We ran hybrid DFT (HSE06) on ScAlWO6 (P-31c) and found that its calculated band gap is 4.38 eV.
We ran hybrid DFT (HSE06) on zircon-type LaVO4 (+2% uniaxial strain along [001]) and found that its calculated band gap is 4.46 eV. In the lab, LaVO4 (P21/c) shows an optical gap of 3.4 eV (roughly, from a Tauc plot that assumes an indirect gap, at room temperature, by diffuse reflectance, on a polycrystal).